Formula	Symmetry	lab value	Functional	Compression modulus [GPa]
cubic Ba2YTaO6	-	bulk modulus = 157 GPa (powder, synchrotron X-ray diffraction in a diamond anvil cell)	r2SCAN meta-GGA	151
In3AlSb2As2	C2, #5	-	PET-OMAD-S (machine-learned potential)	50
Fe7Ni	Cmmm, #65	-	PET-OMat-S (machine-learned potential)	139
Cu2InScO4	P2/m	-	DFT-LDA	152
TiCoCu2Al2	Amm2, #38	-	PET-OMat-S (machine-learned potential)	133
NbTiAl10	P312, #149	-	PET-OMat-S (machine-learned potential)	97
Cd2PI	P3m1, #156	-	DFT (PBEsol)	28
Ba4TiSnO8	C2/m	-	SevenNet-0 (machine-learned potential)	94